Calculated properties

Li2BeSiO4 (I-42m), temperature: 300
functional: Boltzmann equation in PET-MAD, on a structure that the potential relaxed and DFT didn't
proportion of lattice thermal conductivity due to interband phonon tunnelling at 300 K (Boltzmann transport, machine-learned interatomic potential): 1 %
relative weight of the four-phonon channel in the scattering of phonons that carry heat, from MLIP-based Boltzmann transport at 300 K: 3 %
κ-weighted median phonon MFP (MLIP, BTE, 300 K): 50.6 nm

ZnBeGeO4 (Pnma), temperature: 300
functional: r2SCAN meta-GGA
isotopically pure average lattice thermal conductivity at 300 K (r2SCAN, BTE): 7.43 W/(m K)
four-phonon contribution to the total scattering rate of heat-carrying phonons at 300 K (BTE, r2SCAN): 9 %
thermal-conductivity-weighted median phonon mean free path at 300 K from r2SCAN BTE calculations: 32.5 nm

GeAsSe (Amm2)
functional: derived from perturbation theory for the dielectric response (r2SCAN)
in-plane birefringence Δn: 0.288

Na2AgSb (Cmcm)
functional: strained cells' stresses (r2SCAN+rVV10)
input longitudinal modulus for the AMSET calculation: 51 GPa

ytterbium mercury lead hydride (Yb3HgPbH2) (I4mm)
functional: r2SCAN meta-GGA
average volume per atom: 20 Å³/atom

gamma-PdCl2 (P21/c)
functional: DD-r2SCANH with spin-orbit coupling
energy by which the lowest direct gap exceeds the band gap with the DD-r2SCANH functional: 0.36 eV

RbSH (P4/nmm)
functional: r2SCAN meta-GGA
high-frequency dielectric constant ε_∞ (r2SCAN): 3.03

CsRh2P2 (I4/mmm), wavelength: 633, thickness: 10
functional: r2SCAN+rVV10, from the optical spectrum
Drude plasma energy ħω_p: 3.43 eV

Heusler Co2MnSi
functional: r2SCAN meta-GGA
bulk modulus B: 238 GPa

thulium iridium boride (Tm2Ir9B6) (P6/mmm)
functional: r2SCAN meta-GGA
E_form: -0.7 eV per atom

KOCN (R3m)
functional: r2SCAN meta-GGA
maximum zone-center phonon frequency without the nonanalytic correction: 2231 cm-1
wavenumber of the most intense Raman band in the 120–400 cm⁻¹ region: 167 cm-1
absolute Raman efficiency of the dominant line in the 120–400 cm⁻¹ window: 26.6 10⁻⁹ per cm and steradian
combined scattering efficiency of all Raman peaks from 120 to 400 cm⁻¹ (longitudinal optical phonons omitted): 28.0 10⁻⁹ per cm and steradian
area of the most intense Raman band in the 120–400 cm⁻¹ range as a percentage of the full-spectrum area: 10 %

hafnium rhodium silicide (HfRh6Si4) (P-6m2)
functional: anisotropic Eliashberg theory in PBEsol
superconducting critical temperature T_c (anisotropic Migdal–Eliashberg): 0.0 K

Sc2TcIn intermetallic (Fm-3m)
functional: r2SCAN meta-GGA
density ρ: 6.54 g/cm3
ΔE vs. competing phases: 79 meV/atom
cohesive energy: 4.55 eV per atom
electronic DOS g(E_F): 0.47 per eV per atom

AuSbTe (Pca21)
functional: r2SCAN+D4
density ρ: 8.64 g/cm3

Hf6IrAl2 intermetallic (P-62m)
functional: PET-MAD, quasi-harmonic to first order, on a structure that the potential relaxed and DFT didn't
α_c (300 K, MLIP): 5.9 ppm/K

Cs2ZnOs(CN)6 (Fm-3m)
functional: HSE06 hybrid DFT
computed band gap E_g: 5.5 eV

calcium lutetium selenide (CaLu2Se4) (R-3m)
functional: HSE06+D3
total magnetic moment per atom: 0.0 μ_B/atom

ZnCo(PO4)(OH) (P-1)
functional: r2SCAN+U
E_form: -1.9 eV per atom

YBiXe2F6 (Fm-3m)
functional: r2SCAN meta-GGA
remark: without LO-TO splitting
highest-frequency Γ mode without LO–TO splitting: 471 cm-1

V3OBr6 (C2/m)
functional: r2SCAN+rVV10
electron density-of-states effective mass: 15.57 m0
m*_e along the lightest axis: 14.17 m0
splitting between the lowest and next conduction bands at the conduction band minimum: 0.11 eV
hole DOS mass: 6.07 m0
smallest principal effective mass of holes: 2.31 m0
splitting between the top two valence bands at the VBM: 0.11 eV

TiTaRu2 intermetallic (Fm-3m)
functional: r2SCAN meta-GGA
ΔE vs. competing phases: 29 meV/atom
electronic DOS g(E_F): 0.78 per eV per atom

strontium zinc tin oxide (SrZnSn2O6) (R3)
functional: HSE06 hybrid DFT
average volume per atom: 15 Å³/atom

Mg2Rh5SiB2 (P4/mbm)
functional: PBEsol, quasi-harmonic to first order
mean linear thermal expansivity at 300 K calculated with the PBEsol functional: 8.9 ppm/K
average α_L (PBEsol, 300–1000 K): 9.9 ppm/K
PBEsol Grüneisen parameter γ at 300 K: 1.97
(∂P/∂T)_V at 300 K from PBEsol: 5.72 MPa/K

Na2SnBi intermetallic (P4/mmm)
functional: r2SCAN+rVV10
E_form: -0.3 eV per atom

TiBe5 (P6/mmm)
functional: linear response in PBEsol
electron-phonon coupling constant: 0.34

MoH (P63/mmc)
functional: anisotropic Eliashberg theory in PBEsol
superconducting critical temperature T_c (anisotropic Migdal–Eliashberg): 1.9 K

tetragonal PdO (P42/mmc)
functional: HSE06 hybrid DFT
average volume per atom: 12 Å³/atom
experiment: volume = 12.23 Å³/atom (diffraction)

NbICl4 (I4)
functional: r2SCAN+rVV10
total magnetic moment per atom: 0.0 μ_B/atom

potassium barium copper phosphide (KBaCu2P2) (P-3m1)
functional: r2SCAN+rVV10
density ρ: 4.48 g/cm3
ΔE vs. competing phases: 40 meV/atom
cohesive energy: 3.70 eV per atom
electronic DOS g(E_F): 0.22 per eV per atom

Li2LaPd intermetallic (Cmcm)
functional: r2SCAN meta-GGA
maximum zone-center phonon frequency without the nonanalytic correction: 371 cm-1
lowest optical phonon frequency: 42 cm-1
frequency of La vibrating in phase with its periodic images: 71 cm-1

Ba7Ho2Ti7O24 (R3)
functional: r2SCAN, of the electrons alone, at long wavelengths
refractive index: 2.222
Δn: 0.086

calcium silver phosphide (CaAg5P) (I4/mmm)
functional: r2SCAN meta-GGA
phonon-limited resistivity along the most conductive direction at 300 K: 18.00 μΩ cm
electrical resistivity anisotropy ratio (max/min): 7.04
phonon-limited resistivity at 77 K from the Ziman formula (r2SCAN): 4.46 μΩ cm
r2SCAN relative temperature coefficient of the electron-phonon resistivity, d(ln ρ)/dT, at 300 K: 0.355 % per K
Drude momentum relaxation time at T = 300 K calculated with r²SCAN: 16.2 fs
unscreened plasma frequency ω_p from the r²SCAN functional: 3.47 eV